First-principles data

Q: What does r2SCAN meta-GGA give for a 2D sheet of AsPTe3 [C2/m, #12] (3 ML)?
A: The electron affinity (EA) is 4.14 eV.

Task: estimate the r2SCAN meta-GGA result for the (001) surface plane of stishovite (SiO2) [P42/mnm, #136] (d_slab = 4.0 Å).
Answer: surface energy per unit area 3.24 J/m²
When SiO2 (phase not stated) is measured, the mean surface energy is 0.287 J/m².

Task: estimate the DFT (PBEsol) result for the LaIn3(111) surface [Pm-3m, #221] (d_slab = 11.1 Å) (remark: doubtful: it includes the strain energy of another functional's geometry).
Answer: surface energy per unit area 0.84 J/m²

Q: What does PET-MAD-S 1.6 (machine-learned potential) give for ordered In0.5Al0.375Ga0.125As0.5Sb0.5 [R3m, #160]?
A: The G_H is 25.75 GPa, the polycrystalline Young's modulus (Hill) is 66.31 GPa, the C11 is 92.11 GPa, the C12 is 35.30 GPa, the C13 is 28.42 GPa and the C33 is 99.96 GPa.

Task: estimate the DFT-LDA result for Ti3SnSi4S16 [I-4m2].
Answer: harmonic average of the effective mass of holes over crystal directions 0.996 m0

Q: What does r2SCAN meta-GGA give for the Al2NP(11-20) surface [P3m1, #156] (d_slab = 6.9 Å)?
A: The IP is 5.50 eV.

Q: What does DFT-LDA give for a neutral tellurium vacancy defect (site 3 of 7) in GeBi3SbTe7 [P3m1, #156] (36-atom supercell, referenced to the pure elements) (remark: doubtful: it includes the strain energy of another functional's geometry)?
A: The E_f is 1.77 eV.

Q: What does PET-OMat-S+D3(BJ) (machine-learned potential) give for CdZn2TeSe2 [P3m1, #156]?
A: The G_H is 19.72 GPa, the polycrystalline Young's modulus (Hill) is 52.62 GPa, the C11 is 83.03 GPa, the C12 is 38.84 GPa, the C13 is 34.43 GPa and the C33 is 94.76 GPa.

Q: What does r2SCAN meta-GGA give for a neutral Si vacancy (next to 1 Ge, 1 Mo, 4 Si and 4 W) in W2MoGeSi5 [Cm] (27-atom cell)?
A: The electronic DOS in a window of about ±0.4 eV centered on the Fermi energy is 0.349 states/eV per atom.

Task: estimate the DFT (PBEsol) result for the ordered In0.5Al0.5Sb(110) surface [I-42d, #122] (d_slab = 9.0 Å).
Answer: calculated bandgap energy 0.74 eV

Q: What does rVV10 give for a gallium-for-tin substitution in TiSnSe4 [P3m1, #156] (1/4 substitution)?
A: The energy of substitution is 0.14 eV.

Q: What does DFT (PBEsol) give for the CuPt-ordered In0.5Ga0.5Sb(11-20) surface (d_slab = 6.7 Å)?
A: The IP is 4.63 eV.

Task: estimate the DFT (PBEsol) result for the Pd4S(001) surface [P-421c, #114] (d_slab = 11.1 Å).
Answer: electronic DOS in a window of about ±0.2 eV centered on the Fermi energy 0.595 states/eV per atom

Q: What does rev-vdW-DF2 give for NbWSe2Te2 [P-6m2, #187]?
A: The G_H is 29.80 GPa, the polycrystalline Young's modulus (Hill) is 72.86 GPa, the C11 is 136.5 GPa, the C12 is 32.92 GPa, the C13 is 15.26 GPa and the C33 is 48.44 GPa.

Task: estimate the PBE+D3(BJ) result for a tin-for-vanadium substitution in shcherbinaite (V2O5) (25% Sn doping) (remark: doubtful: the moment doesn't fit the electron count, so bands are partly filled on this k-mesh).
Answer: total spin moment m_s of the cell 0.855 μB and maximum spin magnetic moment on a single atom 0.441 μB

Q: What does r2SCAN meta-GGA give for Sr3P4 [Fdd2, #43]?
A: The average volume per atom is 26.1 A^3/atom.
Experimentally, it has a volume of 25.90 Å³/atom (diffraction).

Task: estimate the DFT (PBE) result for the B2 TaMo(110) surface (d_slab = 13.6 Å).
Answer: workfunction 4.67 eV

Task: estimate the DFT-LDA result for a sheet of MnBiInTe4 [R3m] (1 layer) (remark: doubtful).
Answer: workfunction 5.15 eV

Task: estimate the DFT (PBEsol) result for BiSbTe3 [R3m, #160] (remark: doubtful: it includes the strain energy of another functional's geometry).
Answer: formation energy per atom -0.16 eV atom⁻¹

Task: estimate the HSE06@PBE result for an aluminum-for-gallium substitution (site 3 of 4) in ordered GaP0.25As0.75 [P3m1, #156] (1/16 substitution).
Answer: calculated widest band gap in the vicinity of the Fermi level 1.212 eV and calculated electronic gap between occupied and empty levels 1.212 eV
When GaP0.25As0.75 (alloy, F-43m) is measured, the band gap is 1.72 eV (film, photoluminescence).

Task: estimate the DFT (PBE) result for the (010) surface of CoCuSi2 [Pmn21] (15.6 Å film).
Answer: calculated bandgap energy 0.00 eV

Task: estimate the DFT (PBE) result for a neutral Si vacancy (site 1 of 2) in GeSi5N8 [I-4] (28-atom cell, from the pure elements).
Answer: E_f 10.12 eV

Task: estimate the PET-MAD-S 1.6 (machine-learned potential) result for Ga2NAs [R3m, #160].
Answer: average volume per atom 16.7 A^3/atom

Q: What does PET-MAD-S 1.6 (machine-learned potential) give for the ordered PdSi0.5Ge0.5(010) surface [Pmc21, #26] (d_slab = 12.3 Å)?
A: The surface energy per unit area is 1.53 J/m².

Q: What does PBE+D3(BJ) give for a nitrogen-for-sulfur substitution (site 3 of 3) in ordered WS1.5Se0.5 [P3m1, #156] (1/12 substitution)?
A: The energy of substitution is 1.69 eV.

Q: What does PET-MAD-S 1.6 (machine-learned potential) give for Al6NP2As3 [Cm, #8]?
A: The average volume per atom is 19.6 A^3/atom.

Task: estimate the HSE06@PBE result for the Cd2ZnTe3(110) surface [Cmc21, #36] (d_slab = 8.8 Å).
Answer: calculated min. direct gap 2.499 eV

Q: What does HSE06 hybrid DFT give for TiSiCSn [P3m1, #156]?
A: The maximum spin magnetic moment on a single atom is 1.424 μB.

Task: estimate the PET-OMat-S (machine-learned potential) result for ordered CsCd0.5Hg0.5Cl3 [Fm-3m, #225].
Answer: average volume per atom 30.9 A^3/atom

Task: estimate the PET-OMAD-S (machine-learned potential) result for ordered Hg0.5Zn0.5Se [P63mc, #186].
Answer: average volume per atom 25.4 A^3/atom

Q: What does DFT (PBEsol) give for a nitrogen-for-oxygen substitution (next to 1 Cd and 3 Mg) in MgCdZnO3 [P1, #1] (1/12 substitution)?
A: The cell length a is 3.374 Å, the cell parameter along the b axis is 5.362 Å, the c-axis lattice parameter is 8.990 Å, the doped-site bond distance d_avg, averaged over the 4 nearest neighbours is 2.111 Å and the relative change in volume per atom is 0.562 %.

Q: What does r2SCAN+rVV10 give for a silicon-for-aluminum substitution (site 2 of 3) in ordered Ga0.625Al0.375Se [P3m1, #156] (1/12 substitution) (remark: doubtful: the moment doesn't fit the electron count, so bands are partly filled on this k-mesh)?
A: The total spin moment m_s of the cell is 0.739 μB and the maximum spin magnetic moment on a single atom is 0.098 μB.